| Compound | Symmetry | measured | Theory | Remark | Formation energy [eV per atom] |
|---|---|---|---|---|---|
| rock-salt scandium bismuthide | Fm-3m | - | DFT-PBE | - | -0.68 |
| cubic YRh3C (yttrium rhodium carbide) | Pm-3m | - | DFT (LDA) | - | -0.52 |
| trigonal TiVCN | P3m1 | - | DFT-PBEsol | - | -1.05 |
| A15 V3Ge | Pm-3n | formation enthalpy = -141.2 kJ/mol (cubic, 298 K) | TPSS | doubtful: it includes the strain energy of another functional's geometry | -0.38 |
| tetragonal Mg3STe2 | I-4m2 | - | DFT (LDA) | doubtful: it includes the strain energy of another functional's geometry | -1.03 |
| TiRu2 | I4/mcm | - | SevenNet-l3i5 (machine-learned potential) | - | -0.03 |
| tetragonal intermetallic TiRhAl2 | P4/mmm | - | DFT-PBE | - | -0.64 |
| hexagonal intermetallic LaGa2 | P6/mmm | formation enthalpy = -208 kJ/mol (give or take 0.025, by direct synthesis calorimetry) | SCAN | doubtful: it includes the strain energy of another functional's geometry | -0.84 |
| rhombohedral ZrHfN2 (zirconium hafnium nitride) | R-3m | - | DFT-PBEsol | - | -1.99 |
| tetragonal NbWC (niobium tungsten carbide) | P4/nmm | - | LAK | doubtful: it includes the strain energy of another functional's geometry | -0.38 |
| cubic Sr4TeO3 | Pm-3m | - | DFT-PBE | - | -1.90 |
| tetragonal intermetallic TaCo2Al | P4/mmm | - | DFT (LDA) | - | -0.48 |
| C15 lanthanum dialuminide | - | formation enthalpy = -36 kcal/mol, or -0.52 eV/atom (298 K) | DFT-PBEsol | - | -0.51 |
| orthorhombic TaNbN2 (tantalum niobium nitride) | Pmm2 | - | DFT-PBEsol | - | -1.34 |
| trigonal CsRb2I3 (cesium rubidium iodide) | P-3m1 | - | DFT-PBE | - | -1.60 |
| MgBeSe2 | P3m1 | - | PET-MAD-S 1.6+D3(BJ) (machine-learned potential) | - | -1.09 |
| tetragonal LuRu2Si2 (lutetium ruthenium silicide) | I4/mmm | - | DFT (LDA) | - | -0.86 |
| tetragonal In2GaP3 (indium gallium phosphide) | I-4m2 | - | PET-OMAD-S (machine-learned potential) | - | -0.25 |
| cubic MgPb3Se4 (magnesium lead selenide) | Pm-3m | - | PET-OMAD-S (machine-learned potential) | - | -0.64 |
| orthorhombic SnGeO4 | Cmmm | - | DFT (r2SCAN) | - | -1.86 |
| TaV2N3 | P-6m2 | - | DFT-PBE | doubtful: it includes the strain energy of another functional's geometry | -1.06 |
| cubic Mg3PbSe4 (magnesium lead selenide) | Pm-3m | - | DFT-PBEsol | - | -0.98 |
| tetragonal TiVC2 (titanium vanadium carbide) | P4/mmm | - | DFT (LDA) | - | -0.75 |
| trigonal TiNbC (titanium niobium carbide) | P3m1 | - | PET-OMat-S (machine-learned potential) | - | -0.57 |